Computed values

DFT-PBEsol run on Mg4In2AsPN8 (Pm) finished: mean atomic volume = 12.4 Å³/atom
DFT-PBEsol run on MnCoPd2Ni8 (P-1) finished: mean atomic volume = 11.3 Å³/atom
BEEF-vdW run on cubic ScB12, 3 GPa finished: mean atomic volume = 7.7 Å³/atom; vs expt.: ScB12 (Fm-3m) at ambient pressure: volume 7.80 Å³/atom (diffraction)
SevenNet-l3i5 (machine-learned potential) run on InAu2Sb (P4/mmm, No. 123) finished: mean atomic volume = 24.0 Å³/atom
DFT-r2SCAN run on TaW4Mo4 (I4/mmm) finished: mean atomic volume = 16.0 Å³/atom
SevenNet-0+D3(BJ) (machine-learned potential) run on AlGaSTeSe (P1, No. 1), (100)-plane biaxial strain: -1.5% finished: mean atomic volume = 24.6 Å³/atom
DFT-PBEsol run on Fe2CuInS4 (I-42m, No. 121), (001)-plane biaxial strain: +1.5% finished: mean atomic volume = 18.9 Å³/atom
PET-OMat-S (machine-learned potential) run on Pt2Co6SiGe3 (P3m1, No. 156) finished: mean atomic volume = 12.7 Å³/atom